First-principles data

KLaBe4N4 in P4/mcc
functional: DFT-r2SCAN
mean atomic volume: 11.9 Å³ per atom

LuOBr in P4/nmm
functional: r2SCAN+rVV10
theoretical band gap: 4.72 eV

NiRuGe2 in P21
functional: DFT-r2SCAN
density: 9.44 g/cc
energy relative to competing phases: 70 meV per atom
E_coh: 4.91 eV/atom
DOS at EF: 0.13 per eV per atom

SrSnO3 in Imma
functional: r2SCAN+rVV10
mean atomic volume: 13.2 Å³ per atom
experiment: SrSnO3 (Pnma): volume = 13.07 Å³/atom (diffraction)

NdNi4In in F-43m, H_i defect
functional: DFT-r2SCAN
remark: 4f moments left out
H binding energy (one added atom): 0.38 eV
partial atomic volume of a single added H atom: 4.4 Å^3
change in total magnetization of the cell upon insertion of one H atom: 0.00 μ_B

In4AsP2Sb at −1.3% strain
functional: golden rule with model ε(q) on k·p from HSE with spin-orbit coupling, exact exchange interpolated by composition
log10(direct Auger coefficient Cn): -28.04 cm⁶/s
log₁₀ of the direct h-h-e Auger–Meitner coefficient Cp: -28.08 cm⁶/s

SrNiGa2 in Cmcm, (010) surface, no spin
functional: DFT-r2SCAN
work function Φ: 2.13 eV

MgCuGa in Imma
functional: DFT-r2SCAN
heat of formation: -0.21 eV/atom

NbFeSi in Pnma
functional: DFT-r2SCAN
heat of formation: -0.56 eV/atom

ThSnI6 in P-31c
functional: r2SCAN+rVV10
density: 5.32 g/cc
energy relative to competing phases: 39 meV per atom
E_coh: 3.35 eV/atom

SmVB4(110) surface in Pbam
functional: DFT-r2SCAN
work function Φ: 3.22 eV

TaCrSi(001) surface in Pnma
functional: DFT-r2SCAN
work function Φ: 4.27 eV

RbHoO2 in R-3m
functional: DFT-r2SCAN
density: 6.96 g/cc
energy relative to competing phases: -109 meV per atom

struvite-(K) (KMgPO4·6H2O)
functional: DFT-r2SCAN
theoretical band gap: 5.37 eV

SrPtP(110) surface in P213
functional: RPBE
ΔE_ads of undissociated N2 at the RPBE level: -0.14 eV

Rb3BaH5 in P63/mmc
functional: DFT (LDA)
magnetic moment per atom: 0.00 μB/atom